the CaMg7Zn4O12(02-21) surface (P3m1) was studied in DFT (r2SCAN), where its surface energy equals 1.33 J/m2.
The (21-1) surface of NdVO3 (Pnma) was studied in r²SCAN+U+rVV10, where its surface energy equals 1.67 J/m2.
The hydrogen interstitial in chalcopyrite CdSnSb2 was studied in the study of a defect (r²SCAN+rVV10, against HSE06's band edges), where its defect's formation energy in mid-gap, under the growth that favours it equals 1.46 eV.
Within the study of a defect in HSE06 (with r²SCAN's lattice and size correction), nickel on the aluminum site in Al2WO6 (P-31m) is found to have a defect's donor level by HSE06, below the conduction-band bottom of 3.00 eV, a defect's acceptor level by HSE06, above the valence-band top of 0.97 eV and a defect's deepest level by HSE06, from the nearer band edge of 0.97 eV.
Within r²SCAN+U, Nd8BiCr7O24 (P-1) (remark: 4f moments left out) is found to have a largest atomic moment of 2.43 μB, a magnetisation of 0.07 T and a lead of parallel spins over the best other order of -27 meV per magnetic atom.
trirutile Cr2WO6 was studied in DFT (r2SCAN), where its free energy of adsorbed OH equals 0.78 eV, its overpotential of oxygen evolution equals 0.76 V, its free energy of the step from OH to O equals 1.06 eV and its distance from 1.6 eV of the free energy of the step from OH to O equals 0.54 eV.
Cu3Nb2O8 (P-1) was studied in hybrid DFT (HSE06), where its theoretical least direct gap equals 3.39 eV, its density equals 5.55 g/cm³ and its energy above competing phases equals -1 meV/atom. In experiments on Cu3Nb2O8 (P-1), the band gap is 2.5 eV (film, 145 nm, 295 K, UV-vis absorption edge).
Within DFT (r2SCAN), SrCa2O3 (P-3m1) is found to have an elongation of the equilibrium shape of 1.003, a flatness of the equilibrium shape of 1, a share of the equilibrium shape on its main form of face of 100 %, a mean surface energy of the equilibrium shape of 0.69 J/m², a formation energy of a 5 nm particle of -3.028 eV per atom and a sphericity of the equilibrium shape of 0.81.
The (10-11) surface of LaAuZnP2 (P3m1) was studied in DFT (r2SCAN), where its surface energy equals 0.49 J/m2.
the SrBe(PO4)F(10-2) surface (P2_1/c) was studied in band alignment in G0W0 (on r²SCAN's bands), where its ionisation energy by G0W0 at the most stable face equals 9.38 eV and its electron affinity by G0W0 at the most stable face equals -0.36 eV.
Within DFT (r2SCAN), the Nb5Mo5Si6(51-1) surface (Cm) is found to have a surface energy of 2.47 J/m2.
NaTbSi2O6 (P-1) was studied in DFT (r2SCAN), where its formation energy equals -3.16 eV/atom.
BeGeN2 (Pca2_1) was studied in DD-RSH-CAM with spin-orbit coupling, where its theoretical excess of the least direct gap over the band gap by DD-RSH-CAM equals 0.00 eV.
Y16NiW7O48 (P1) was studied in hybrid DFT (HSE06), where its theoretical band gap equals 1.92 eV.
Within DFT (r2SCAN), the CaTi2SnO6(011) surface (Pmc2_1) is found to have a surface energy of 0.82 J/m2.
MgNi2F6 (P-31m) was studied in DFT (r2SCAN), where its density equals 4.38 g/cm³, its energy above competing phases equals 30 meV/atom and its cohesive energy equals 4.55 eV/atom.
Bi6FeNb3O18 (P1) was studied in DFT (r2SCAN), where its bulk modulus equals 71 GPa.
Fe2CoAl4 (C2/m) was studied in DFT (r2SCAN), where its largest atomic moment equals 2.18 μB, its magnetisation equals 0.00 T, its size of the spin polarisation at Fermi level equals 0.00 % and its lead of parallel spins over the best other order equals -56 meV per magnetic atom.
Within RPBE, the B2 FeCo(110) surface is found to have an adsorption energy of H by RPBE of -0.47 eV.
double perovskite Sr2ErMoO6 was studied in DFT (r2SCAN), where its density equals 6.48 g/cm³, its energy above competing phases equals -1 meV/atom and its states at Fermi level equals 0.11 per eV per atom.
Within r²SCAN with the RPA's correction, TiMo7 (P4/mmm) is found to have a mean energy of a set of vacancies with the RPA's correction of 3.73 eV.
Cu3SiTe4 (I-42m) was studied in r²SCAN+rVV10 (remark: with most of the surface rearranged), where its elongation of the equilibrium shape equals 1, its flatness of the equilibrium shape equals 1.1, its mean surface energy of the equilibrium shape equals 0.557 J/m², its formation energy of a 5 nm particle equals -0.004 eV per atom and its sphericity of the equilibrium shape equals 0.95.
Within hybrid DFT (HSE06), Ba3Te4O11 (P-1) is found to have a theoretical band gap of 4.45 eV.
Na6Zn4O6(O2) (P-1) was studied in r²SCAN+rVV10, where its shear modulus equals 29 GPa and its Young's modulus equals 75 GPa.
Ba2Nb5O9 (P4/mmm) was studied in DFT (r2SCAN), where its shear modulus equals 116 GPa and its Young's modulus equals 289 GPa.
The iron interstitial in andalusite-type Al2GeO5 was studied in DFT (r2SCAN) (remark: with one Ge atom pushed out of its site, with the framework broken), where its binding energy of one added Fe atom equals -2.75 eV.
the Zr5CSb3(11-20) surface (P6_3/mcm) was studied in DFT (r2SCAN), where its work function equals 4.17 eV.
Within HSE06+D3, Ga4SiSb2Te (I-42m) is found to have a theoretical least direct gap of 1.32 eV, a theoretical band gap with spin-orbit coupling of 0.89 eV, a density of 5.36 g/cm³ and an energy above competing phases of 26 meV/atom.
UNi2Si2 (I4/mmm) was studied in DFT (r2SCAN), where its net magnetic moment equals 0.00 μB/atom.
Within DFT (r2SCAN), Ba2YMoO6 (Fm-3m) is found to have a density of 6.23 g/cm³, an energy above competing phases of -19 meV/atom, a cohesive energy of 6.16 eV/atom and a states at Fermi level of 0.29 per eV per atom.
Within r²SCAN+rVV10, the (110) surface of chalcopyrite AgGaSe2 (I-42d) is found to have a semilocal electron affinity of 4.71 eV and a semilocal ionisation energy of 5.64 eV.
Within DFT (r2SCAN), the zinc interstitial in MgZr4N5 (I4/m) is found to have a binding energy of one added Zn atom of -7.60 eV, a voltage for one added Zn atom of -3.80 V, a volume that one added Zn atom takes up of 16.7 Å³ and a change of the cell's net moment with one Zn atom added of 0.00 μB.